Calculated properties

formula & space group & system & theory & remark & result & experiment \\
\hline
SnGeSb₈Te₁₄ & P2/m & - & LDA & - & formation energy from the elements -0.13 eV per atom & - \\
orthorhombic tridymite (silicon(IV) oxide) & C222₁ & - & PBE & - & mean atomic volume 15.7 Å3/atom & volume = 15.08 Å³/atom (diffraction) \\
In₃Ga₂Sb₂As₃ & R3m & - & SevenNet-0 (machine-learned potential) & - & Voigt–Reuss–Hill shear modulus 16.46 GPa; Hill Young's modulus E_H 43.63 GPa; second-order elastic constant C11 61.78 GPa; second-order elastic constant C12 29.71 GPa; second-order elastic constant C13 29.96 GPa; second-order elastic constant C33 73.11 GPa & - \\
CdHgMg₂Se₄ & Pmm2 & +1.5% shear deformation between [010] and [100] & PET-OMAD-S (machine-learned potential) & without LO-TO splitting & highest phonon wavenumber at q = 0 (without LO–TO splitting) 276 cm-1 & - \\
Cu₆SeS₅ & Cm & - & rSCAN & - & mean atomic volume 17.2 Å3/atom & - \\
TaVS₅ & Pmm2 & - & LDA & - & longest V bond length in the first coordination shell 2.484 angstrom & - \\
V₂NbMoO₈ & Cmmm & - & PET-OMat-S (machine-learned potential) & doubtful: it relaxed to a cell whose proportions differ from the given one's by over 8% & mean atomic volume 11.3 Å3/atom & - \\
AgCl & P63mc & - & GW (G₀W₀@PBE) & - & calculated min. direct gap 2.596 eV & AgCl (Fm-3m): smallest direct gap = 5.1 eV (roughly, at an unstated temperature, from the absorption edge) \\
β-Sn-type indium monoantimonide & - & -0.5% (001) biaxial strain & r2SCAN & - & a-axis length 5.824 angstrom; lattice parameter c 3.234 angstrom; mass per unit volume 7.164 g/cm^3; nearest-neighbor distance averaged over all atoms 3.022 angstrom; minimum first-shell distance around Sb 3.022 angstrom; longest Sb bond length in the first coordination shell 3.234 angstrom & unstrained InSb (F-43m): density = 5.78 g/cm³ (300 K) \\
CoPd₂Ni₃ & Amm2 & -2.4% (001) biaxial strain & PBE & - & mean atomic volume 12.3 Å3/atom & - \\
CdIn₂Se₄ (cadmium indium selenide) & Aem2 & - & HSEsol & - & calculated VBM–CBM gap 1.47 eV & CdIn2Se4 (phase not stated): band gap = 1.55 eV (298 K) \\
Pt₂CdSe₃ & P-3m1 & - & PET-OMat-S (machine-learned potential) & - & formation energy from the elements -0.42 eV per atom & - \\